DFT results

ScLaO3 [C2/c] was studied in MACE-MPA-0 (machine-learned potential), where its volume equals 13.6 Å³/atom. In experiments on ScLaO3 (Pnma), the volume is 13.31 Å³/atom (diffraction).

Within PET-OMat-S (machine-learned potential), InGeTe$_{2}$ [R-3m, No. 166] (+1% strain along [1-100], no Poisson relaxation) (remark: without LO-TO splitting) is found to have a top optical phonon of 150 cm-1.

Within HSE06 hybrid DFT, RhZr$_{2}$Y [P4mm, No. 99] (remark: doubtful: it relaxed to a cell whose proportions differ from the given one's by over 8%; without LO-TO splitting) is found to have a top optical phonon of 214 cm-1.

Within B1WC, ordered Ga$_{0.75}$Al$_{0.25}$P$_{0.25}$Sb$_{0.75}$ [Cm, No. 8] (under biaxial strain of +1% in the (010) plane) is found to have a calculated smallest direct gap of 0.710 eV.

Within SOGGA11-X, HfSiGe$_{2}$O$_{8}$ [C2/m, No. 12] is found to have a calculated band gap of 6.62 eV.

wurtzite boron nitride (+2.4% strain applied along the [11-20] axis) was studied in HSE06 hybrid DFT, where its calculated band gap equals 6.52 eV. Measurements on unstrained BN (h-BN, P63/mmc) find a band gap of 5.9 eV (approximate).

Ni$_{2}$BaP$_{2}$ [I4/mmm, No. 139] (under an applied pressure of 1.5 GPa) was studied in GGA-PBEsol, where its lowest optical phonon at the zone centre (negative if imaginary) equals 106.5 cm⁻¹.

Within HSE06 hybrid DFT, GaSr$_{2}$BaO [P4/mmm, No. 123] is found to have a lowest optical phonon at the zone centre (negative if imaginary) of 60.20 cm⁻¹.

Within TM, RhV [Cmmm, No. 65] (under biaxial strain of +4.5% in the (100) plane) is found to have a volume of 14.1 Å³/atom. As measured, unstrained RhV (P4/mmm) has a volume of 13.58 Å³/atom (diffraction).

Within r2SCAN+SOC, BaTi2P2 [I4/mmm] is found to have a volume of 22.2 Å³/atom.

Within HSE06 hybrid DFT, TaLuSe$_{4}$ [P2/c, No. 13] (-1% strain applied along the [010] axis) is found to have a calculated band gap of 1.16 eV.

Within HSE06 hybrid DFT, CdCu$_{2}$SiTe$_{2}$S$_{2}$ [Fmm2, No. 42] is found to have a volume of 23.6 Å³/atom.

Al$_{3}$RhRu$_{3}$Ta [Amm2, No. 38] was studied in HSE06 hybrid DFT (remark: doubtful: it includes the strain energy of another functional's geometry), where its energy of formation equals -1.03 eV/atom.

Si$_{3}$Ge$_{2}$Sn [I-4m2, No. 119] was studied in HSE06 hybrid DFT, where its calculated band gap equals 0.76 eV.

Within GFN1-xTB (tight binding), GeSi3 [I-42d] (-3% uniaxial strain along [100]) (remark: doubtful: the gap is so narrow that the bands may be crossed or inverted) is found to have a calculated smallest direct gap of 0.376 eV.

RuTaZr [I4mm, No. 107] was studied in AM05 (remark: doubtful: it includes the strain energy of another functional's geometry), where its energy of formation equals -0.33 eV/atom.

ordered Mg$_{0.5}$Zn$_{0.5}$Se$_{0.25}$Te$_{0.75}$ [P-4m2, No. 115] was studied in DFT-LDA, where its elastic constant C13 equals 40.99 GPa, its elastic constant C33 equals 67.47 GPa, its elastic constant C44 equals 20.17 GPa, its Poisson's ratio (Hill average) equals 0.343, its longitudinal speed of sound in a polycrystal equals 3.881 km/s and its transverse speed of sound in a polycrystal equals 1.899 km/s.

Within optPBE-vdW, Ba4Po3Te [Pm-3m] is found to have a longitudinal speed of sound in a polycrystal of 2.877 km/s, a transverse speed of sound in a polycrystal of 1.644 km/s and an elastic Debye temperature of 151.6 K.

SnSi$_{2}$Ge$_{3}$ [Cm, No. 8] was studied in GGA-PBEsol, where its elastic Debye temperature equals 365.8 K.

MgSr$_{2}$BaO [P4/mmm, No. 123] was studied in HSE06 hybrid DFT, where its transverse speed of sound in a polycrystal equals 2.335 km/s and its elastic Debye temperature equals 242.9 K.

Within r2SCAN meta-GGA, ordered Sr$_{0.5}$Ca$_{0.5}$HfO$_{3}$ [Pmc2$_{1}$, No. 26] is found to have a static permittivity of 28.9.

PbN3Cl [P21/m] was studied in GGA-PBEsol (remark: without LO-TO splitting), where its top optical phonon equals 2085 cm-1.

Zn$_{2}$CdSn$_{3}$O$_{6}$ [P3m1, No. 156] was studied in GGA-PBEsol, where its volume equals 15.6 Å³/atom.

MoBa$_{3}$O$_{6}$ [C2/m, No. 12] (+2% (010) biaxial strain, out-of-plane dimension fixed) was studied in r2SCAN meta-GGA, where its lowest optical phonon at the zone centre (negative if imaginary) equals 66.52 cm⁻¹, its mean electronic relative permittivity equals 4.402 and its long-wavelength refractive index (mean over directions) equals 2.098.

Within HSE06 hybrid DFT, ordered ZnS$_{0.5}$Se$_{0.5}$ [C2, No. 5] is found to have a calculated band gap of 2.76 eV.

Within r2SCAN meta-GGA, SrMg5N2Sb2 [I4/mmm] is found to have a mean electron mass of 0.13 m_e.

Within GGA-PBEsol, Cd5ZnSe3STe2 [Cm] is found to have an energy of formation of -0.51 eV/atom.

In$_{3}$PdIr$_{2}$Mg$_{3}$ [P-62m, No. 189] was studied in r2SCAN meta-GGA, where its density equals 9.480 g/cm³, its mean distance to the nearest neighbour equals 2.746 Å, its lattice constant a equals 7.615 Å, its lattice constant c equals 3.168 Å and its mean distance from the Pd site to its 11 nearest neighbours equals 2.818 Å.

Within r2SCAN meta-GGA, Ga2AlP2Sb [Cm] is found to have a mean electron mass of 0.26 m_e.

Ni$_{3}$Zn$_{2}$Si [R-3m, No. 166] was studied in HSE06 hybrid DFT (remark: without LO-TO splitting), where its top optical phonon equals 482 cm-1.

Within rigid-ion Morse (force field), Sr$_{2}$BaO$_{3}$ [Immm, No. 71] is found to have a shear modulus (Hill average) of 21.86 GPa, a Young's modulus (Hill average) of 57.96 GPa, a Poisson's ratio (Hill average) of 0.326, a longitudinal speed of sound in a polycrystal of 4.048 km/s, a transverse speed of sound in a polycrystal of 2.058 km/s and an elastic Debye temperature of 255.8 K.

Hf2TaN2 [R-3m] was studied in r2SCAN+rVV10, where its energy of formation equals -1.36 eV/atom.